DFT results

We ran r²SCAN on Cu2ZnSiSe4 (space group Pmn21) and found that its net spin moment is 0.00 μB per atom.
When orthorhombic CrAl₂O₄ (space group Imma) is calculated with r2SCAN+U+rVV10, the density ρ is 4.16 g/cm^3 and the formation energy with respect to competing phases is 171 meV/atom.
When Li5CuN2 (space group P6/mmm) is calculated with GGA-PBE, the volume is 11.0 Å³ per atom.
We ran r²SCAN on Co3MnS4 (space group Pm) and found that its volume is 18.8 Å³ per atom.
We ran GGA-PBE on UPtIn (space group P63/mmc) and found that its formation energy per atom is -0.46 eV per atom.
When garnet-type Cr₂Li₃Na₃F₁₂ is calculated with r2SCAN+U, the volume is 11.5 Å³ per atom. Experimentally, it has a volume of 11.71 Å³/atom (diffraction).
We ran r²SCAN on tetragonal Th₂AsP₂ (space group P4/nmm) and found that its density ρ is 8.18 g/cm^3, its formation energy with respect to competing phases is 53 meV/atom, its cohesive energy is 5.75 eV per atom and its N(E_F) is 0.48 per eV per atom.
When tetragonal MnCr₅As₂ (space group P4̄m2) is calculated with GGA-PBE, the maximum on-site magnetic moment is 1.10 μB, the magnetization is 0.09 T and the abs(P(E_F)) is 15 %.
When trigonal Pt₃Th₃Sb₄ (space group P3m1) is calculated with HSE, the calculated band gap is 0.00 eV.
We ran r2SCAN+rVV10 on orthorhombic AuTlTe (space group Cmcm) and found that its volume is 32.4 Å³ per atom.
When hexagonal Pt₆GdKB₂ (space group P6/mmm) is calculated with r²SCAN, the formation energy per atom is -0.54 eV per atom.
When trigonal MnCa₂O₃ (space group P3̄m1) is calculated with r2SCAN+U, the formation energy per atom is -2.83 eV per atom.
When monoclinic Ge₂N₂ICl (space group Pc) is calculated with rev-vdW-DF2, the density ρ is 4.18 g/cm^3 and the formation energy with respect to competing phases is 45 meV/atom.
We ran GGA-PBE on FePBr8 (space group F-43m) and found that its formation energy per atom is -0.37 eV per atom.
We ran HSE on orthorhombic YLuRb₂O₄ (space group Pnnm) and found that its calculated E_g (direct) is 5.25 eV, its density ρ is 6.20 g/cm^3 and its formation energy with respect to competing phases is 0 meV/atom.
We ran HSE on SrCO3 (space group P213) and found that its calculated band gap is 6.48 eV.